Computed values

BeCdPb₂As₄ (beryllium cadmium lead arsenide) [I4̄, tetragonal] | r2SCAN | DOS within ~0.2 eV of E_F 0.059 states/eV per atom
K₂BaSnI₆ (potassium barium tin iodide) [R3, rhombohedral], at 4 GPa | SCAN0 | theoretical bandgap energy 4.27 eV
In2TeSe, sheet | HSEsol | theoretical minimum direct band gap 1.887 eV
C₂I₄O₂Pt₂ [C2/c, monoclinic] | r2SCAN+D3(BJ) | average volume per atom 28.9 Å^3/atom
Rb₄NaLiB₂P₄ [Cm, monoclinic], fixed K₄NaLiB₂P₄ cell | GW (G0W0 from HSE06) | theoretical minimum direct band gap 3.302 eV | median energy of optical transitions 6.513 eV
Co₂CuAl₄ intermetallic [I4/mmm, tetragonal] | PET-OMat-S (machine-learned potential) | ΔE_f -0.07 eV atom⁻¹
WPd4 [I4/m] | PBEsol | average volume per atom 14.6 Å^3/atom
Y₆Al₃O₂ (yttrium aluminum oxide) [I4/mmm, tetragonal] | r2SCAN | elastic constant C33 100.5 GPa | elastic constant C44 22.70 GPa | Poisson's ratio (Voigt–Reuss–Hill average) 0.302 | polycrystalline longitudinal sound velocity 5.188 km s⁻¹ | transverse sound velocity v_t of the polycrystalline aggregate 2.763 km s⁻¹ | Debye temperature from elastic wave velocities 320.9 K
Mo2NiCo [P4/mmm] | r2SCAN (remark: doubtful) | compression modulus 266 GPa
IrPt3Cu2Al3 [Pmm2] | vdW-DF (remark: doubtful: it includes the strain energy of another functional's geometry) | ΔE_f -0.23 eV atom⁻¹
ordered SnS₀.₇₅Te₀.₂₅ [Amm2, orthorhombic], under biaxial strain of +1.6% in the (100) plane | PBEsol | strain energy per atom 3.105 meV per atom | average of the two in-plane principal stresses (tension taken as positive) 1.286 GPa
Y₂FeO₄ (yttrium iron oxide) [I4/mmm, tetragonal], at 4 GPa | r2SCAN (remark: doubtful: the k-mesh, or the interpolation on it, may be too coarse) | magnetization M 0.48 μ_B/atom
FeNiSb (iron nickel antimonide) [P6̄2m, hexagonal] | WC (remark: not the ground state) | ΔE_f 0.10 eV atom⁻¹
Pb₅S₂SeTe₂ [I4mm, tetragonal], (110) biaxial strain, ε_∥ = +2.4%, ε_⊥ = 0 | PBEsol (remark: doubtful) | directionally averaged hole effective mass (harmonic mean) 0.316 m_0
LaCrO₃ (lanthanum chromium oxide) [R3̄c, rhombohedral] | r2SCAN | ΔE_f -3.22 eV atom⁻¹; vs experiment: LaCrO3 (Pnma): formation enthalpy -1536 kJ/mol, or -3.184 eV/atom (298.15 K, from solid-state cell emf measured at 875-1175 K)
CsRbIrCl₄Br₂ [I4̄m2, tetragonal] | LDA (remark: doubtful: it includes the strain energy of another functional's geometry) | ΔE_f -1.38 eV atom⁻¹
TiCoSi (titanium cobalt silicide) [Pnma, orthorhombic], at 4 GPa | LDA | DOS within ~0.4 eV of E_F 0.754 states/eV per atom
ScHfNO₂ [I2₁2₁2₁, orthorhombic], under biaxial strain of -1% in the (001) plane | mBEEF | CBM effective mass 0.64 m_0
La₂TiScSe₆ (lanthanum titanium scandium selenide) [Fm3̄m, cubic], at 1 GPa | CHGNet 0.3.0 (machine-learned potential) | average volume per atom 24.7 Å^3/atom
LiRhSe2 [R-3m] | LDA | average volume per atom 17.6 Å^3/atom
NaAlS₂ (sodium aluminum sulfide) [R3m, rhombohedral] | LDA | lowest optical phonon frequency at Γ (imaginary shown as negative) 96.95 cm-1
La₂CuAu₃Pb₄ intermetallic [P4̄m2, tetragonal], fixed La₂CuAu₃Sn₄ cell | LDA (remark: doubtful) | DOS within ~0.2 eV of E_F 0.363 states/eV per atom
Sr2PtAg [R3m] | PBEsol | average volume per atom 33.7 Å^3/atom
WAlGe (tungsten aluminum germanide) [I4mm, tetragonal] | PBEsol | theoretical bandgap energy 0.00 eV